Computed values

When In2Cu2Hf2Se5S in Pm is calculated with DFT (r2SCAN), the lattice constant a is 8.735 Å, the lattice constant b is 3.807 Å, the lattice constant c is 9.251 Å, the density is 6.573 g/cm³, the mean distance to the nearest neighbour is 2.615 Å and the β of the conventional cell is 110.5 °. When Co4 In1 Pd5 in P4/mmm is calculated with DFT (PBEsol), the density is 10.79 g/cm³, the mean distance to the nearest neighbour is 2.620 Å, the lattice constant a is 2.738 Å, the lattice constant c is 18.12 Å and the mean distance from the Pd site to its 12 nearest neighbours is 2.682 Å. Experiment gives La2CuO4 (Cmce) a volume of 13.63 Å³/atom (diffraction). When T′-La2CuO4 in I4/mmm is calculated with DFT (PBEsol), the volume is 14.0 Å³ per atom. When Al1 Ga1 In1 Sb3 in Cm (+3% [001] uniaxial strain) is calculated with hybrid DFT (HSE06), the calculated smallest direct gap is 0.868 eV, the energy relative to the unstrained cell is 4.972 meV/atom and the uniaxial stress, positive in tension is 1.761 GPa.